{"compound": "As3 Cd2 I1", "space_group": "C2/c", "measured": "volume = 26.35 Å³/atom (diffraction)", "method": "r2SCAN+rVV10", "volume [Å³ per atom]": 26.6}
{"compound": "Ca1 Ni1 O3", "space_group": "Pnma", "method": "r2SCAN+U", "volume [Å³ per atom]": 11.0}
{"compound": "Cu1 Na2 P1", "space_group": "P6₃/mmc", "measured": "Cu1 Na2 P1 (Cmcm): volume = 20.05 Å³/atom (diffraction)", "method": "HSE06", "volume [Å³ per atom]": 18.5}
{"compound": "K1 Pb2 S3 Tl1", "space_group": "Cc", "method": "r2SCAN+rVV10", "volume [Å³ per atom]": 29.8}
{"compound": "Ca1 N4 Sn2 Sr1", "space_group": "R3̄m", "method": "r2SCAN+rVV10", "volume [Å³ per atom]": 13.6}
{"compound": "Ba1 H3 Na1", "space_group": "Pm3̄m", "method": "r²SCAN", "volume [Å³ per atom]": 15.3}
{"compound": "Co2 Fe1 Pt1", "space_group": "P4/mmm", "method": "r²SCAN", "volume [Å³ per atom]": 12.4}
{"compound": "B13 H16 K3", "space_group": "R3", "method": "r²SCAN", "volume [Å³ per atom]": 10.1}
{"compound": "Th8C", "space_group": "Fm-3m", "method": "r2SCAN+rVV10", "volume [Å³ per atom]": 29.0}
{"compound": "C1 Ge1 Ti1 W1", "space_group": "P6₃mc", "method": "r²SCAN", "volume [Å³ per atom]": 13.2}
{"compound": "Al2 As1 Bi1 O6", "space_group": "P3̄", "method": "r2SCAN+rVV10", "volume [Å³ per atom]": 13.3}
{"compound": "LiOH·3H2O", "space_group": "P21/m", "method": "r2SCAN+D4", "volume [Å³ per atom]": 6.6}